{"formula": "PtNi2", "sg": "I4/mmm, no. 139", "case": "uniaxially strained by -1.6% along [110]", "xc": "MEAM (force field)", "atomic volume [Å3/atom]": 12}
{"formula": "NaCdP", "sg": "P63mc", "xc": "DFT (PBE)", "remark": "doubtful: it includes the strain energy of another functional's geometry", "formation enthalpy [eV atom⁻¹]": -0.3}
{"formula": "GdNi9Si4", "sg": "I4/mcm, no. 140", "xc": "PBE+U", "total magnetic moment per atom [μB/atom]": 0.5}
{"formula": "Ni2Ge", "sg": "P63/mmc, no. 194", "case": "uniaxially strained by +3% along [0001]", "xc": "DFT (PBEsol)", "atomic volume [Å3/atom]": 12}
{"formula": "TaS2", "case": "sheet, +1.6% biaxial strain in its plane", "xc": "DFT (PBE)", "lowest zone-centre optic mode frequency (negative when imaginary) [cm⁻¹]": 210.8}
{"formula": "Sn2Si4CGe5", "sg": "P1, no. 1", "xc": "DFT (r2SCAN)", "atomic volume [Å3/atom]": 21}
{"formula": "SrGdCuO4", "sg": "I4mm, no. 107", "xc": "DFT-LDA", "formation enthalpy [eV atom⁻¹]": -2.6}
{"formula": "GeSe2", "sg": "P-3m1, no. 164", "xc": "DFT (PBEsol)", "remark": "doubtful: it includes the strain energy of another functional's geometry", "energy relative to the I-42d phase [meV atom⁻¹]": 30.11}
{"formula": "MnFeP2", "sg": "Pmn21, no. 31", "xc": "DFT (r2SCAN)", "total magnetic moment per atom [μB/atom]": 0.4}
{"formula": "SmLa", "sg": "R-3m, no. 166", "case": "uniaxially strained by +1.5% along [1-100]", "xc": "DFT (PBE)", "atomic volume [Å3/atom]": 37}
{"formula": "In3GaTe4", "sg": "Cmmm", "xc": "DFT (r2SCAN)", "atomic volume [Å3/atom]": 29}
{"formula": "GeZr2TiO8", "sg": "P-4m2, no. 115", "case": "lattice fixed to that of HfZr2TiO8", "xc": "DFT (r2SCAN)", "CBM effective mass [m_e]": 0.38}
{"formula": "ordered Mg0.5Zn0.5Si2O5", "sg": "Amm2, no. 38", "xc": "DFT (PBE)", "lowest zone-centre optic mode frequency (negative when imaginary) [cm⁻¹]": 118.3}
{"formula": "TiMo", "sg": "Cmmm, no. 65", "case": "uniaxially strained by +3% along [001], zero transverse strain", "xc": "EAM (force field)", "remark": "doubtful: it relaxed to a cell whose proportions differ from the given one's by over 8%", "lowest zone-centre optic mode frequency (negative when imaginary) [cm⁻¹]": 98.78}
{"formula": "Hf4CN3", "sg": "Cmmm", "xc": "TPSS", "electronic density of states near the Fermi level (within about 0.2 eV) [states/eV per atom]": 0.243}
{"formula": "trigonal Te", "xc": "MACE-MPA-0+D3(BJ) (machine-learned potential)", "remark": "doubtful: it relaxed to a cell whose proportions differ from the given one's by over 8%", "atomic volume [Å3/atom]": 31, "experiment": "volume 34.00 Å³/atom (diffraction)"}